With r²SCAN, we obtain for TiTaW₂N₄ (No. 10) (at 2.5 GPa) a lattice constant a of 5.288 Å, a lattice constant b of 3.026 Å, a lattice constant c of 5.325 Å, a density of 13.44 g/cm³ and a mean distance to the nearest neighbour of 2.138 Å.
With WC, we obtain for fct CoPt a density of states within about 0.2 eV of the Fermi level of 1.155 states/eV per atom, a mean Fermi velocity of 3.759 10⁵ m/s, a spin polarisation near the Fermi level of -64.18 % and a largest spin moment on one atom of 1.891 μB. In the lab, it shows an ordered moment of 1.7 μB (for Co, on a powder).
Calculations on InGaAl₂S₆ (No. 164) with GGA-PBEsol (remark: without LO-TO splitting) yield a top optical phonon of 483 cm-1.
Calculations on In2PbP2 (Cmcm) (-0.8% uniaxial strain along [100]) with GGA-PBEsol yield a lattice constant a of 3.199 Å, a lattice constant b of 13.34 Å, a lattice constant c of 11.30 Å, a density of 6.869 g/cm³, a mean distance to the nearest neighbour of 2.570 Å and a shortest distance from In to its first shell of neighbours of 2.638 Å.